NiAs-type BeTe (P63/mmc), at 5 GPa / DFT (LDA) / calculated energy gap 0.00 eV [experiment: BeTe (zinc blende, F-43m) at ambient pressure: band gap 2.8 eV (300 K, indirect, optical reflection)]
AlSiO3 (#162), (0001) biaxial strain, ε = +1% / DFT-HSE06 / calculated energy gap 6.77 eV
YLuAl2O6 (#164), keeping the YLuSc2O6 lattice / CAM-B3LYP / calculated energy gap 7.61 eV
SnClI (#62) / DFT (LDA) / calculated energy gap 2.22 eV
MgMnSe2 (#115) / LMBJ / calculated energy gap 1.81 eV
BaWAs3 (#12) / rMGGAC / calculated energy gap 0.00 eV
KCN (R3m) / DFT-HSE06 / calculated energy gap 6.77 eV
C13H10N4O5 (#5), (010) biaxial strain, ε = +1.5% / HISS / calculated energy gap 3.37 eV
AgSnTlS3 (#63), ε_biax = +1.6% in the (001) plane, all other strains zero / DFT-HSE06 / calculated energy gap 1.00 eV
RbCd4P2Bi (#166) / DFT-HSE06 / calculated energy gap 0.00 eV
C8H10 (#61), (100) biaxial strain, ε = -1.5% / HSEsol / calculated energy gap 6.89 eV
Pb6SiSe8 (#216) / HSE12 / calculated energy gap 2.70 eV
TlNiAlF6 (#149) / PBEsol+SOC / calculated energy gap 1.50 eV
CsCaBi (#129), at 3 GPa / DFT-r2SCAN / calculated energy gap 1.99 eV
B2PN (#122) / DFT-PBEsol / calculated energy gap 2.21 eV
ordered Ga0.2Al0.8P0.4Sb0.5As0.1 (#5), (001) biaxial strain, ε = +1% / M06 / calculated energy gap 1.86 eV
LiAgGa2Se4 (I-4) / DFT-PBEsol / calculated energy gap 1.22 eV [experiment: Li0.5Ag0.5GaSe2 (alloy, I-42d): band gap 2.2 eV]
ScOI (#13), keeping the FeOI lattice / DFT-HSE06 / calculated energy gap 2.87 eV
ZnSc2SnN4 (#6) / DFT-PBEsol / calculated energy gap 0.80 eV
GdCu2P2 (#139) / DFT-HSE06 / calculated energy gap 0.00 eV
ScV2 (P6/mmm), +1% biaxial strain in the (0001) plane / GW (G0W0 from PBEsol) / calculated energy gap 0.00 eV
D022 NbAl3 (#139), strained +2.25% in shear between [100] and [001] / PBEsol+DMFT / calculated energy gap 0.00 eV [experiment: unstrained NbAl3 (phase not stated): band gap 0 eV (metallic, no gap)]
AgHgSI (#51), (001) biaxial strain, ε = +2.4% / evGW0@r2SCAN / calculated energy gap 2.57 eV
ZnGeTe (P3m1), on the lattice of HgGeTe / r2SCAN+rVV10 / calculated energy gap 0.00 eV
VPt3 (#194), ferromagnetically ordered / PBEsol+SOC / calculated energy gap 0.00 eV
YScAu2Si2 (P3m1), at 12 GPa / rSCAN / calculated energy gap 0.00 eV
Mo3IrPtAl3 (#146) / DFT-PBEsol / calculated energy gap 0.00 eV
Zr3S (#182) / MN12-SX / calculated energy gap 0.00 eV
Co7Si (#225) / optB86b-vdW / calculated energy gap 0.00 eV
AgCu7 (#225) / DFT-HSE06 / calculated energy gap 0.00 eV
C6H6BFO2 (P21/c) / RS-DDH / calculated energy gap 6.56 eV
Mg2Cd2S3Se (R3m) / DFT-HSE06 / calculated energy gap 2.28 eV